* Fe3Sn (space group Pm-3m, no. 221): r2SCAN largest atom-resolved magnetic moment 2.81 μB, μ_0M_s 1.65 T, magnitude of the spin polarization at the Fermi level 14 % [lab value: Fe3Sn (P63/mmc): ordered moment = 2.27 μB (single crystal, for Fe, 2 K, SQUID saturation magnetisation per Fe), saturation magnetisation = 1.48 T (300 K)]
* W6O15N (space group P2/m): r2SCAN (remark: the magnetic order is undecided) largest atom-resolved magnetic moment 0.10 μB, μ_0M_s 0.01 T, magnitude of the spin polarization at the Fermi level 3 %
* FeNb11O12 (space group I4/mmm, no. 139): r2SCAN+U largest atom-resolved magnetic moment 3.21 μB, μ_0M_s 0.00 T, magnitude of the spin polarization at the Fermi level 0.00 %, min(E_non-FM) − E_FM -34 meV per magnetic atom
* PbBiMnO4 (space group P-421c, no. 114): r2SCAN+U largest atom-resolved magnetic moment 3.37 μB, μ_0M_s 0.00 T, min(E_non-FM) − E_FM -1 meV per magnetic atom
* SmMnSbO (space group P4/nmm): r2SCAN (remark: 4f moments left out) largest atom-resolved magnetic moment 4.02 μB, μ_0M_s 0.00 T, min(E_non-FM) − E_FM -346 meV per magnetic atom
* V6AlAs (space group F4132, no. 210): r2SCAN (remark: the magnetic order is undecided) largest atom-resolved magnetic moment 0.07 μB, μ_0M_s 0.06 T, magnitude of the spin polarization at the Fermi level 13 %, min(E_non-FM) − E_FM 0.0 meV per magnetic atom
* AcGe (space group Cmcm): r2SCAN largest atom-resolved magnetic moment 0.12 μB, μ_0M_s 0.00 T, magnitude of the spin polarization at the Fermi level 0.00 %, min(E_non-FM) − E_FM -32.2 meV per magnetic atom
* Cd3Ge3Mo2O12 (space group Ia-3d): r2SCAN+U largest atom-resolved magnetic moment 1.78 μB, μ_0M_s 0.00 T, min(E_non-FM) − E_FM -4 meV per magnetic atom
* CuNi2O4 (space group Fd-3m, no. 227): r2SCAN largest atom-resolved magnetic moment 0.82 μB, μ_0M_s 0.17 T, magnitude of the spin polarization at the Fermi level 100 %
* Na8Cu4Ti3SnO16 (space group P-1): r2SCAN+U (remark: the magnetic order is undecided) largest atom-resolved magnetic moment 0.69 μB, μ_0M_s 0.13 T, min(E_non-FM) − E_FM 0.0 meV per magnetic atom
* L10 iron palladium: r2SCAN largest atom-resolved magnetic moment 3.27 μB, μ_0M_s 1.49 T, magnitude of the spin polarization at the Fermi level 59 %, min(E_non-FM) − E_FM 88 meV per magnetic atom [lab value: ordered moment = 3.01 μB (for Fe, extrapolated from room temperature to 0 K, by neutron diffraction); FePd (L1_0, P4/mmm): saturation magnetisation = 1.382 T (298 K)]
* FeRu5B12 (space group Pmm2): r2SCAN largest atom-resolved magnetic moment 1.24 μB, μ_0M_s 0.00 T, magnitude of the spin polarization at the Fermi level 0.00 %, min(E_non-FM) − E_FM -17 meV per magnetic atom
* NaIn2N2 (space group R-3m, no. 166): r2SCAN+rVV10 largest atom-resolved magnetic moment 0.25 μB, μ_0M_s 0.00 T, min(E_non-FM) − E_FM -7 meV per magnetic atom
* Ba2PtIrO6 (space group P-3m1, no. 164): PBEsol (remark: the magnetic order is undecided) largest atom-resolved magnetic moment 0.17 μB, μ_0M_s 0.00 T, magnitude of the spin polarization at the Fermi level 0.00 %, min(E_non-FM) − E_FM -2 meV per magnetic atom
* Heusler Rh2MnGe (space group Fm-3m, no. 225): r2SCAN largest atom-resolved magnetic moment 3.87 μB, μ_0M_s 1.06 T, magnitude of the spin polarization at the Fermi level 86 %, min(E_non-FM) − E_FM 153 meV per magnetic atom [lab value: net moment = 1.16 μB/atom]
* NiGa2O4 (space group Imma): r2SCAN+U largest atom-resolved magnetic moment 1.69 μB, μ_0M_s 0.00 T, min(E_non-FM) − E_FM -6 meV per magnetic atom
* Y4BiTiTe4 (space group I4/m, no. 87): r2SCAN largest atom-resolved magnetic moment 1.80 μB, μ_0M_s 0.00 T, magnitude of the spin polarization at the Fermi level 0.00 %, min(E_non-FM) − E_FM -11 meV per magnetic atom
* YTc3Si2 (space group Cccm, no. 66): r2SCAN+rVV10 (remark: the magnetic order is undecided) largest atom-resolved magnetic moment 0.37 μB, μ_0M_s 0.00 T, magnitude of the spin polarization at the Fermi level 0.00 %, min(E_non-FM) − E_FM -2 meV per magnetic atom
* CoPtO3 (space group R-3, no. 148): r2SCAN+U largest atom-resolved magnetic moment 2.55 μB, μ_0M_s 0.00 T, min(E_non-FM) − E_FM -4.6 meV per magnetic atom
* Ba3As (space group C2/m): r2SCAN+rVV10 largest atom-resolved magnetic moment 0.06 μB, μ_0M_s 0.05 T, magnitude of the spin polarization at the Fermi level 7 %
* SnMo2O6 (space group P21/c, no. 14): r2SCAN+U largest atom-resolved magnetic moment 1.16 μB, μ_0M_s 0.44 T, min(E_non-FM) − E_FM 7 meV per magnetic atom
* Fe3CoSi4 (space group R3, no. 146): r2SCAN largest atom-resolved magnetic moment 1.14 μB, μ_0M_s 0.43 T, magnitude of the spin polarization at the Fermi level 71 %, min(E_non-FM) − E_FM 29 meV per magnetic atom
* ilmenite-type manganese metagermanate (space group R-3, no. 148): r2SCAN+U largest atom-resolved magnetic moment 4.16 μB, μ_0M_s 0.00 T, min(E_non-FM) − E_FM -41 meV per magnetic atom [lab value: ordered moment = 4.6 μB (for Mn, 4.2 K, time-of-flight neutron powder diffraction)]
* Ta9Ru7 (space group Pm-3m, no. 221): r2SCAN largest atom-resolved magnetic moment 0.40 μB, μ_0M_s 0.10 T, magnitude of the spin polarization at the Fermi level 52 %, min(E_non-FM) − E_FM 6 meV per magnetic atom
* CuPtO2 (space group Pmna, no. 53): r2SCAN+U largest atom-resolved magnetic moment 0.64 μB, μ_0M_s 0.00 T, min(E_non-FM) − E_FM -21 meV per magnetic atom
* KFe2SbO6 (space group R-3, no. 148): r2SCAN+U largest atom-resolved magnetic moment 3.98 μB, μ_0M_s 0.00 T, min(E_non-FM) − E_FM -8 meV per magnetic atom
* CuNi3O7 (space group P-1, no. 2): r2SCAN largest atom-resolved magnetic moment 0.57 μB, μ_0M_s 0.00 T
* Fe2Pd (space group I4/mmm, no. 139): r2SCAN largest atom-resolved magnetic moment 3.08 μB, μ_0M_s 1.87 T, magnitude of the spin polarization at the Fermi level 72 %, min(E_non-FM) − E_FM 10 meV per magnetic atom
* Sr7LaPt2 (space group R-3m, no. 166): r2SCAN largest atom-resolved magnetic moment 0.06 μB, μ_0M_s 0.02 T, magnitude of the spin polarization at the Fermi level 6 %
* Sc4Pd (space group I4/mmm, no. 139): r2SCAN+rVV10 largest atom-resolved magnetic moment 0.67 μB, μ_0M_s 0.00 T, magnitude of the spin polarization at the Fermi level 0.00 %, min(E_non-FM) − E_FM -4 meV per magnetic atom
* Ru3O8 (space group Pmma, no. 51): r2SCAN largest atom-resolved magnetic moment 0.70 μB, μ_0M_s 0.00 T, magnitude of the spin polarization at the Fermi level 0.00 %, min(E_non-FM) − E_FM -21 meV per magnetic atom
* spinel nickel orthogermanate: r2SCAN largest atom-resolved magnetic moment 1.65 μB, μ_0M_s 0.00 T, min(E_non-FM) − E_FM -4.8 meV per magnetic atom [lab value: ordered moment = 2.2 μB (cubic, for Ni, 4.2 K)]